Compound & Space group & Theory & Magnetization M [μB/atom] & observed \\
\hline
hexagonal U-Rh-Ga compound URhGa & P$\bar{6}$2m & DFT-r2SCAN & 0.0 & saturation moment per atom 0.39 μB (1.8 K, spontaneous magnetisation along c) \\
LaNi3Ge2 & Imma & DFT-r2SCAN & 0.0 & - \\